DFT results

When orthorhombic PtSi [Pnma] (at 6 GPa) is calculated with DFT (PBEsol) (remark: without LO-TO splitting), the top zone-centre optical mode is 418 1/cm.

When orthorhombic WVSi2 [Pmm2, #25] ((010) biaxial strain, ε = +3.6%) is calculated with PW91, the density of states within about 0.2 eV of the Fermi energy is 0.627 states/eV per atom and the avg. Fermi velocity vF is 3.435 10⁵ m/s.

When cubic KSF [Fm-3m, #225] is calculated with HSE06@PBE, the calculated lowest direct band-gap energy E_dir is 9.462 eV. Measurements on K2SiF6 (Fm-3m) find an optical gap of 9.6 eV (powder, 7.3 K, exciton peak in synchrotron VUV luminescence excitation spectrum).

We ran HSE06@PBE on edgarbaileyite (Hg6Si2O7) (+1.6% strain along [100], no Poisson relaxation) and found that its calculated lowest direct band-gap energy E_dir is 2.305 eV.

We ran r2SCAN meta-GGA on orthorhombic ordered Sn0.125Ge0.125Si0.75 [Amm2, #38] (under uniaxial strain of +1.6% in the [010] direction) and found that its maximum distance from Sn to its first-shell neighbors is 2.550 Å and its mean lateral strain ε_lat is -0.332 %.

We ran r2SCAN meta-GGA on monoclinic Ga2Al2NSb3 [Pm, #6] (remark: doubtful: it includes the strain energy of another functional's geometry) and found that its E_form is -0.09 eV atom⁻¹.

When Ti2SiGe [P-6m2] is calculated with DFT (PBEsol), the E_form is -0.44 eV atom⁻¹.

We ran DFT (PBE) on CoNiGeSi [P21] (+0.8% biaxial strain in the (001) plane) and found that its maximum distance from Ni to its first-shell neighbors is 2.874 Å and its out-of-plane strain normal to (001) is -0.843 %.

When orthorhombic HfTiGe2Si2 [F222, #22] ((001)-plane biaxial strain: +2.4%, cell clamped out of plane) is calculated with DFT (PBE), the average distance from each atom to its closest neighbor is 2.671 Å, the shortest Hf–neighbor distance in the first coordination shell is 2.692 Å and the maximum distance from Hf to its first-shell neighbors is 2.966 Å.

We ran DFT (PBEsol) on rhombohedral Zr3Si3N8 [R-3m, #166] (same cell size and shape as Ge3Si3N8) and found that its me* is 0.42 m0.

We ran DFT (PBEsol) on cubic ordered Sn0.125Si0.375Ge0.5 [P-43m, #215] ((001) biaxial strain, ε = +1%) and found that its lowest ω_opt(Γ) (< 0 if imaginary) is 67.64 1/cm.

When rhombohedral HfZrCN [R3m, #160] ((10-10) biaxial strain, ε = -1.2%) is calculated with DFT (PBEsol), the calculated band gap is 0.00 eV.

When Nb3ZrO8 [I-42m] (-1.5% biaxial strain in the (110) plane) is calculated with DFT (PBEsol), the out-of-plane strain normal to (110) is -0.209 %.

When KLaSn2O6 [Amm2] (+2% biaxial strain in the (010) plane, other dimensions held) is calculated with DFT (PBEsol) (remark: doubtful), the harmonic mean of the directional hole effective masses is 1.775 m0.

We ran DFT (PBE) on HgMgSnSe2S2 [C2] and found that its calculated band gap is 1.30 eV.

We ran DFT (PBEsol) on monoclinic ordered In0.5Al0.5P [Cm, #8] and found that its calculated band gap is 1.43 eV. Measurements on In0.5Al0.5P (zincblende random alloy, F-43m) find a smallest direct gap of 2.6 eV (film, low-temperature optical absorption).